Simulation summary

Formula & Symmetry & System & expt. & Functional & Remark & Calculated energy gap [eV] \\
\hline
Dy(OH)$_2$Cl & P2$_1$/m, monoclinic & - & - & HSE06 & 4f levels left out & 6.2 \\
magnesium aluminum silicide MgAl$_6$Si$_4$ & R-3c, rhombohedral & - & - & r2SCAN & - & 0.0 \\
ordered In$_{0.5}$Al$_{0.5}$P & Pna2$_1$, orthorhombic & - & In0.5Al0.5P (alloy, F-43m): smallest direct gap = 2.61 eV (film, 6e+17 carriers per cm³, p-type cladding layer in laser structure, photoreflectance) & HSE06 & - & 2.5 \\
Li$_2$BiO$_2$(OH) & P2$_1$/m, monoclinic & - & - & HSE06 & - & 1.9 \\
cesium bismuth fluoride Cs$_3$BiF$_6$ & Fm-3m, cubic & - & - & HSE06 & - & 5.8 \\
PbLaO$_2$Cl & I4mm, tetragonal & - & - & HSE06 & - & 4.0 \\
K3SbSe3S & R3c & - & - & r2SCAN & - & 2.0 \\
CsBeI3 & Immm & start: r²SCAN & - & GW (G₀W₀@r2SCAN) & - & 6.4 \\
grumiplucite (Bi$_2$HgS$_4$) & - & - & band gap = 1.41 eV (powder, diffuse reflectance) & r2SCAN+rVV10 & - & 1.3 \\
CsIO$_3$ (caesium iodate) & Pmn2$_1$, orthorhombic & - & CsIO3 (R3m): band gap = 4.2 eV (powder) & G0W0 with spin-orbit coupling & - & 5.1 \\
sodium palladium phosphide Na$_2$PdP$_2$ & Cmcm, orthorhombic & - & - & HSE06 & - & 0.8 \\
Ba$_2$InTaO$_6$ (barium indium tantalate) & Fm-3m, cubic & - & - & G0W0 with spin-orbit coupling & - & 6.3 \\
SbBO$_3$ & P2$_1$, monoclinic & - & - & HSE06 & - & 4.9 \\
potassium nickel phosphide K$_2$NiP$_2$ & Cmcm, orthorhombic & - & - & HSE06 & - & 0.0 \\
defect chalcopyrite Hg2SnSe4 & I-4 & - & - & HSE06 & - & 1.1 \\
cesium gold selenide CsAuSe$_4$ & C2/m, monoclinic & - & - & r2SCAN+rVV10 & - & 0.7 \\
Cs3S4I9 & P2 & - & - & r2SCAN+rVV10 & - & 2.0 \\
rubidium silver oxide Rb$_3$AgO & Pm-3m, cubic & - & - & r2SCAN & - & 0.3 \\
titanium niobium silicide Ti$_2$NbSi & I-4, tetragonal & - & - & r2SCAN & - & 0.0 \\
rubidium magnesium hydride Rb$_2$MgH$_4$ & Pnma, orthorhombic & - & - & DD-r2SCANH with spin-orbit coupling & - & 6.8 \\
rubidium thallium iodide RbTlI$_2$ & P4/mmm, tetragonal & - & - & HSE06 & - & 2.6 \\
monoclinic gallium sesquioxide & - & - & band gap = 4.9 eV (monoclinic) & GW (G₀W₀@r2SCAN) & - & 4.9 \\
CuSc$_3$SiS$_7$ & P6$_3$, hexagonal & - & - & HSE06 & - & 2.6 \\
AlGeTe & R-3m, rhombohedral & - & - & HSE06 & - & 1.2 \\